DFT results

| Crystal | Space group | Case | Functional | Remark | Result | measured |
|---|---|---|---|---|---|---|
| cubic HfPdPb | F4̄3m | - | GW (G0W0 from PBE) | - | computed smallest direct gap 1.184 eV | - |
| cubic boron nitride | F4̄3m | +1% biaxial strain in the (111) plane, other dimensions held | r2SCAN | - | mean electron mass 0.38 electron masses | - |
| hexagonal magnesium diboride | - | -2.4% biaxial strain in the (11-20) plane | r2SCAN | - | resistivity at 300 K 5.3 μΩ cm | unstrained MgB2 (P6/mmm): resistivity = 9.6 μΩ cm (polycrystal, 300 K) |
| hexagonal VNb₂N₃ | P6̄m2 | - | PBEsol | doubtful | resistivity from phonons at 300 K (in the basal plane) 26.32 μΩ cm; resistivity from phonons at 300 K (along c) 53.51 μΩ cm; electron-phonon coupling constant λ 0.107; electrons' mean free path at 300 K 20.42 nm | - |
| tetragonal ordered W₀.₅Mo₀.₅Ge₂ | P4/mmm | - | WC | - | volume 15.0 Å³ per atom | - |
| Zn3CdO4 | Pm-3m | - | PET-OMAD-S (machine-learned potential) | - | shear modulus (Hill average) 63.78 GPa; Young's modulus (Hill average) 170.3 GPa; highest zone-centre vibration of the computed cell 536.1 cm⁻¹; Poisson's ratio (Hill average) 0.336; longitudinal speed of sound in a polycrystal 5.968 km/s; transverse speed of sound in a polycrystal 2.970 km/s | - |
| alpha-quartz GeO2 | P3221 | - | rigid-ion Morse (force field) | - | lowest optical phonon at the zone centre (negative if imaginary) 102.9 cm⁻¹ | - |
| rhombohedral PdZnF₆ | R3̄ | - | PET-OMAD-S (machine-learned potential) | - | elastic constant C44 42.43 GPa; Poisson's ratio (Hill average) 0.202; longitudinal speed of sound in a polycrystal 3.848 km/s; transverse speed of sound in a polycrystal 2.351 km/s; elastic Debye temperature 334.9 K | - |